Simulation summary

TlPr<sub>2</sub>CuO<sub>6</sub> (space group P2<sub>1</sub>/c, no. 14) | r²SCAN | cell volume per atom: 13.3 Å3/atom
Y2S3 (space group Pnma) | r²SCAN | cell volume per atom: 21.6 Å3/atom [expt.: Y2S3 (P21/m): volume 23.57 Å³/atom (293 K, diffraction)]
La<sub>3</sub>YMg<sub>2</sub>Hf<sub>2</sub>O<sub>12</sub> (space group P1, no. 1) | r²SCAN | cell volume per atom: 12.9 Å3/atom
Th<sub>6</sub>CuGe<sub>2</sub> (space group I4/mcm, no. 140) | r²SCAN | cell volume per atom: 27.1 Å3/atom
K<sub>2</sub>CuNbSe<sub>4</sub> (space group Fddd, no. 70) | r2SCAN+rVV10 | cell volume per atom: 28.4 Å3/atom
KNaBe<sub>2</sub>P<sub>2</sub> (space group P2<sub>1</sub>/m, no. 11) | r²SCAN | cell volume per atom: 21.5 Å3/atom
V<sub>2</sub>O<sub>3</sub> (space group Ibca, no. 73) | r²SCAN | cell volume per atom: 10.3 Å3/atom [expt.: V2O3 (R-3c): volume 9.91 Å³/atom (diffraction)]
Tl<sub>2</sub>Ra<sub>2</sub>O<sub>5</sub> (space group Ima2, no. 46) | r²SCAN | cell volume per atom: 19.0 Å3/atom
GdTaVO<sub>6</sub> (space group P2<sub>1</sub>, no. 4) | r²SCAN | cell volume per atom: 12.3 Å3/atom
GeNBr (space group Cm, no. 8) | r2SCAN+rVV10 | cell volume per atom: 22.2 Å3/atom
TiPt (space group I4<sub>1</sub>/amd, no. 141) | PBE | cell volume per atom: 15.6 Å3/atom [expt.: TiPt (Pm-3m): volume 16.26 Å³/atom (diffraction)]
RbSnBi (space group Pnma) | PBE | cell volume per atom: 43.4 Å3/atom
NaPtSi3 (space group I4mm) | r²SCAN | cell volume per atom: 17.2 Å3/atom
B2 YZn | r²SCAN | cell volume per atom: 22.7 Å3/atom [expt.: volume 22.56 Å³/atom (diffraction)]
NiMnF6 (space group Pn-3) | r2SCAN+U | cell volume per atom: 12.2 Å3/atom
cubic perovskite CsCdF₃ | r²SCAN | cell volume per atom: 17.9 Å3/atom
Rb<sub>2</sub>Sc<sub>2</sub>SnSe<sub>5</sub> (space group P2<sub>1</sub>/m, no. 11) | r2SCAN+rVV10 | cell volume per atom: 30.7 Å3/atom
NaCuS (space group Fddd, no. 70) | r²SCAN | cell volume per atom: 20.6 Å3/atom
TiGeBr<sub>6</sub> (space group C2, no. 5) | HSE06+D3 | cell volume per atom: 28.5 Å3/atom
α-PbO2-type SnO<sub>2</sub> (space group Pbcn, no. 60) | HSE06 | cell volume per atom: 11.8 Å3/atom [expt.: SnO2 (P42/mnm): volume 11.91 Å³/atom (diffraction)]
SrCo<sub>2</sub>H<sub>6</sub> (space group Fd-3m, no. 227) | r²SCAN | cell volume per atom: 8.0 Å3/atom
Ti<sub>6</sub>Ru<sub>9</sub>Sn<sub>4</sub> (space group I-4, no. 82) | r²SCAN | cell volume per atom: 15.7 Å3/atom
W<sub>2</sub>FeNiB<sub>2</sub> (space group Pmn2<sub>1</sub>, no. 31) | r²SCAN | cell volume per atom: 10.3 Å3/atom
PtTeI8 (space group P2) | optB86b-vdW | cell volume per atom: 37.6 Å3/atom
AlP (space group P6cc, no. 184), no spin | r²SCAN | cell volume per atom: 25.4 Å3/atom
Cd2ThSe4 (space group Cccm) | r2SCAN+rVV10 | cell volume per atom: 25.8 Å3/atom
CsNaAu<sub>2</sub>S<sub>2</sub> (space group Cmme, no. 67) | r2SCAN+rVV10 | cell volume per atom: 26.9 Å3/atom
MnGa<sub>2</sub>F<sub>8</sub> (space group P-1, no. 2) | r2SCAN+rVV10 | cell volume per atom: 12.4 Å3/atom
AgCuF<sub>3</sub> (space group Pnma, no. 62) | PBE | cell volume per atom: 13.6 Å3/atom
half-Heusler LuNiSb (space group F-43m) | r2SCAN+rVV10 | cell volume per atom: 19.8 Å3/atom [expt.: volume 20.04 Å³/atom (diffraction)]
GdVO3 (space group Pnma) | r2SCAN+U | cell volume per atom: 11.5 Å3/atom
α-CuAlCl<sub>4</sub> | r²SCAN | cell volume per atom: 24.6 Å3/atom [expt.: CuAlCl4 (Pna21): volume 25.06 Å³/atom (293 K, diffraction)]